Simulation summary

r2SCAN meta-GGA run on Zr₅Al₃ (P-3m1) finished: cell volume per atom = 20 Å³ per atom
r2SCAN meta-GGA run on PdPt₄S₅ (P4₂/m), temperature: 300 finished: largest eigenvalue of κ_lat (r2SCAN, phonon BTE, T = 300 K) = 42.86 W/(m·K), direction-averaged phonon thermal conductivity of the isotopically pure crystal at room temperature from the Boltzmann transport equation with r2SCAN = 44.63 W/(m·K), four-phonon (4ph) share of scattering among the phonons responsible for heat transport at room temperature from the Peierls–Boltzmann equation in r2SCAN = 9.0 %, cutoff MFP giving half of the total lattice thermal conductivity at room temperature by the BTE with the r2SCAN meta-GGA = 197.1 nm, lattice thermal conductivity κa at room temperature from r2SCAN BTE calculations = 42.86 W/(m·K), phonon thermal conductivity along b at room temperature from r²SCAN Boltzmann transport calculations = 42.86 W/(m·K)
r2SCAN meta-GGA run on K₄CuIn₅Se₁₀ (Cc) finished: crystal density = 4.48 g cm⁻³, ΔE vs. competing phases = 37 meV atom⁻¹, cohesive energy per atom = 3.19 eV/atom
rev-vdW-DF2 run on tetragonal BaC₂ (I4/mmm) finished: net magnetic moment μ = 0.0 μB/atom
Boltzmann equation in r2SCAN run on In2B3Se3 (P-1), temperature: 300 finished: average κL at room temperature (BTE, r2SCAN) = 0.76 W/(m·K), mean relative phonon linewidth at room temperature (r2SCAN) = 2.3 %, wave-like tunneling fraction of the lattice thermal conductivity at room temperature calculated with r2SCAN = 16 %
r2SCAN+DMFT at 600 K with no U on the anions, paramagnetic, at long wavelengths run on KMoO2 (R-3m), double counting: following, bands: r2scan, kelvin: 600, wavelength: 633 finished: n(ω→0) from DMFT = 2.39
r2SCAN meta-GGA run on Hf₃Ti₂SnB₈ (P-6m2) finished: crystal density = 9.07 g cm⁻³, cohesive energy per atom = 6.78 eV/atom, electronic density of states at the Fermi level N(EF) = 0.152 per eV per atom
r2SCAN meta-GGA run on Si2BP (I-42d), (101) surface finished: surface energy σ = 1.8 J/m²
r2SCAN+rVV10 run on Au₂SbAsTe₂ (Cc) finished: crystal density = 8.99 g cm⁻³
r2SCAN meta-GGA run on Hf₄Sb₅Te₃ (Pmm2) finished: bulk modulus B = 81 GPa
HSE06 hybrid DFT run on Li₃Ta₂NbIr₃Ga₃ (P3m1) finished: calculated Eg^dir = 1.66 eV, calculated fundamental gap including spin–orbit effects = 1.25 eV
an optimally tuned hybrid with spin-orbit coupling run on K2Hf3O6(O2) (P21/m) finished: calculated energy gap = 5.8 eV
r2SCAN0 run on Ba₂Hg(BO₃)₂ (Pnnm) finished: calculated energy gap = 5.2 eV
HSE06 without dispersion (on r2SCAN+rVV10's structures) run on Mg₂Hg₂Te₃I₂ (I-4m2), scheme: MBD-FI, parts: layers finished: exfoliation energy per unit area from dispersion-uncorrected HSE06 = -1.2 meV/Å²
r2SCAN+rVV10 run on Na₂PO₃ (C2/m) finished: net magnetic moment μ = 0.0 μB/atom
r2SCAN meta-GGA run on MnP-type WP (Pnma) finished: net magnetic moment μ = 0.0 μB/atom
r2SCAN+rVV10 run on TiMo₂Te₆ (Cm) finished: crystal density = 7.12 g cm⁻³, ΔE vs. competing phases = 96 meV atom⁻¹, cohesive energy per atom = 3.90 eV/atom, electronic density of states at the Fermi level N(EF) = 0.54 per eV per atom
AMSET without the carriers' screening of phonons (r2SCAN's bands fitted to HSE06's, with spin-orbit coupling) run on BiCd₂SbI₄ (P2/m), temperature: 600, bands: hse06, carriers: electrons, doping: 19 finished: Seebeck coefficient calculated with AMSET at 600 K and an electron concentration of 10¹⁹ cm⁻³ = -383 μV/K, (S²σ)_max (n-type, T = 600 K, AMSET) = 9.3 μW/(cm K²), n-type PF_max at 600 K (AMSET, best axis) = 13.7 μW/(cm K²), AMSET peak σS² along the most favourable axis divided by σS² along the least favourable axis at equal n-type doping and 600 K = 8.5, peak dimensionless figure of merit for electron carriers at 600 K with an assumed phonon thermal conductivity κph = 0.41
DFT (PBEsol) run on VCrGa₂ (I4/mmm) finished: net magnetic moment μ = 0.0 μB/atom
r2SCAN+rVV10 run on Sr₄Hf₃O₁₀ (I4/mmm) finished: cell volume per atom = 14 Å³ per atom
r2SCAN+rVV10 run on ordered CdAs₀.₅P₀.₅ (P2₁2₁2₁) finished: cell volume per atom = 22 Å³ per atom
HSE06 hybrid DFT run on NdOs₃IrSb₁₂ (R-3) (remark: 4f levels left out) finished: calculated energy gap = 0.4 eV
r2SCAN meta-GGA run on MnAlAsSe (R3m) finished: E_f = -0.8 eV/atom
r2SCAN meta-GGA run on BiAlSiS₄ (Ccce) finished: calculated energy gap = 0.7 eV
Boltzmann equation in r2SCAN+rVV10, with Rb's mass set to 132.9 run on CsRbCdSnTe₄ (Fdd2), temperature: 300, mass of: Rb, mass: 132.9 finished: coherence fraction κC/(κP + κC) at room temperature from r2SCAN BTE calculations with one element's mass modified = 36.27 %, r2SCAN BTE 4ph share of heat-carrying phonon scattering at room temperature with mass substitution on one element = 20.7 %, phonon mean free path at 50% cumulative lattice thermal conductivity at room temperature (BTE, r2SCAN, one element's mass changed) = 4.9 nm, κL along a at room temperature (BTE, r2SCAN, one element's mass modified) = 0.37 W/(m·K), κl,b (300 K, BTE, r2SCAN, mass substitution on one element) = 0.19 W/(m·K), r²SCAN Boltzmann transport lattice thermal conductivity κ_lat along c at room temperature with an artificial mass for one element = 0.21 W/(m·K)
r2SCAN+U run on CsCuO (Ibca) finished: cell volume per atom = 24 Å³ per atom; vs measured: CsCuO (Ama2): volume 25.60 Å³/atom (diffraction)
r2SCAN meta-GGA run on LaSbSiO₆ (P-31c) finished: G-modulus = 71 GPa, modulus of elasticity = 186 GPa
DFT (PBEsol) run on ordered Sn₀.₅Ge₀.₅C₃ (P6₃mc) finished: net magnetic moment μ = 0.0 μB/atom
r2SCAN meta-GGA run on CoPN₂ (Fdd2) finished: ω_max(Γ) without LO-TO splitting = 980 cm⁻¹, min. optical phonon freq. = 105 cm⁻¹, root-mean-square vibrational frequency = 572 cm⁻¹
optB86b-vdW run on In2Se3 (Cm) finished: cell volume per atom = 26 Å³ per atom; vs measured: In2Se3 (R-3m): volume 27.85 Å³/atom (diffraction)
r2SCAN meta-GGA run on BaIr₂B₂ (Fddd) finished: E_f = -0.6 eV/atom
r2SCAN+rVV10 run on Ga2Te5 (I4/m), temperature: 300 finished: lattice thermal conductivity along the c axis at room temperature (BTE, r2SCAN) = 4.28 W/(m·K)